First-principles data

When niobium(IV) selenide (I41/amd, tetragonal) is calculated with PBEsol, the volume is 21.0 Å³ per atom. Measurements on NbSe2 (P-6m2) find a volume of 22.24 Å³/atom (diffraction).
We ran PET-MAD-S 1.6+D3(BJ) (machine-learned potential) on TiSiC2 (R3m, rhombohedral) (-1% biaxial strain in the (0001) plane) and found that its energy relative to the unstrained cell is 3.238 meV/atom and its mean in-plane stress, positive in tension is -4.519 GPa.